compound, symmetry, system, theory, remark, ΔH_f [eV/atom], experiment
trigonal cesium antimony bromide, -, -, SevenNet-l3i5 (machine-learned potential), -, -1.30, -
Al2 Ga2 N1 P3, "I-42m, no. 121", -, PET-OMat-S (machine-learned potential), -, -0.51, -
Ga2 In1 Sn3, "I-4m2, no. 119", -, r²SCAN, -, 0.15, -
zirconium(IV) chloride, "P2/c, no. 13", -, DFT-LDA, -, -2.17, "formation enthalpy = -981.7 kJ/mol (powder, reaction calorimetry)"
Li1 Na1 O6 Ta2, "R3, no. 146", -, DFT-LDA, -, -3.01, -
Ta3VSe8, C2/m, "sheet, 1 layer", DFT-LDA, doubtful: it includes the strain energy of another functional's geometry, -0.70, -
NbW2Mo3, Amm2, -, MACE-MPA-0 (machine-learned potential), -, -0.05, -
Ga1 In1 O6 Sc2, "R3, no. 146", -, GGA-PBE, doubtful: it includes the strain energy of another functional's geometry, -2.55, -
As1 Cl1 Ge1 S2 Sn3, "Pm, no. 6", -, PET-MAD-S 1.6 (machine-learned potential), doubtful: it includes the strain energy of another functional's geometry, -0.38, -
Co1 Cu1 Ni1, "P3m1, no. 156", -, GGA-PBEsol, -, 0.06, -
zincblende SiGe, -, -, DFT-LDA, -, 0.01, -
V2AsP, Amm2, -, LAK, doubtful: it includes the strain energy of another functional's geometry, -0.58, -